Calculated properties

compound  space group  system  method  average volume per atom [Å³ per atom]  lab value
1T-SnS2  -  +1.6% equibiaxial strain in (0001)  r2SCAN+D3(BJ)  23  -
rock-salt TiC  Fm-3m  -  PBE  10  volume 10.13 Å³/atom (diffraction)
PbHCl  P4/nmm, #129  -  PET-OMAD-S (machine-learned potential)  19  -
Cu3Bi2  P-3m1, #164  -  PET-OMAD-S (machine-learned potential)  20  -
HfPdSi  F-43m, #216  -  LDA  18  HfPdSi (Pnma): volume 16.05 Å³/atom (diffraction)
breithauptite (NiSb)  P63/mmc  -  MACE-MPA-0 (machine-learned potential)  18  volume 17.22 Å³/atom (diffraction)
rock-salt AgBr  Fm-3m  at 6 GPa  GFN1-xTB (tight binding)  23  AgBr (Fm-3m) at ambient pressure: volume 24.04 Å³/atom (diffraction)
hexagonal close-packed Re  -  -  PBEsol  15  volume 14.71 Å³/atom (diffraction)
rock-salt YS  -  -  PBE  21  volume 20.65 Å³/atom (diffraction)
L12 ScAl3  Pm-3m, #221  -  PBE  17  -
Janus SnSSe  P3m1  -  PBE+D3(BJ)  24  -
AlBAs2  P-4m2, #115  uniaxial strain ε = +1% along [100]  MACE-MPA-0 (machine-learned potential)  19  -
Li2O  Fm-3m, #225  at p = 6 GPa  PBEsol  8  Li2O (Fm-3m) at ambient pressure: volume 8.18 Å³/atom (diffraction)
W3Ag  Pm-3m, #221  -  r²SCAN  16  -
HfSiC2  P-4m2  +1% biaxial strain in the (001) plane  r²SCAN  13  -
zinc-blende BAs  -  uniaxial strain ε = +3% along [111]  GFN1-xTB (tight binding)  13  unstrained BAs (F-43m): volume 13.63 Å³/atom (diffraction)